Simulation summary

Crystal; Symmetry; experiment; Theory; Calculated minimum direct band gap [eV]
indium vanadate; No. 88; -; hybrid DFT (HSE06); 3.27
monoclinic indium niobate; -; -; hybrid DFT (HSE06); 4.96
BrCl₂Li₂Na; No. 36; -; hybrid DFT (HSE06); 6.21
Br₉Cs₃Sn₂; No. 156; -; hybrid DFT (HSE06); 1.37
Ba₃CaO₁₂Ti₄; No. 99; -; hybrid DFT (HSE06); 3.47
Au₂Cl₄Pd; No. 87; -; hybrid DFT (HSE06); 1.54
ditellurium chloride; No. 12; -; hybrid DFT (HSE06); 1.32
Ta2O3BrCl3; Cm; -; hybrid DFT (HSE06); 3.26
LaO₄Pa; No. 166; -; hybrid DFT (HSE06); 5.20
AgSe₂Y; No. 164; -; hybrid DFT (HSE06); 2.33
AgIn₅Te₈; No. 111; AgIn5Te8 (alloy, I-42m): band gap 0.99 eV (UV-vis absorption); r2SCAN+rVV10; 0.74
B₃Li; No. 127; -; hybrid DFT (HSE06); 0.41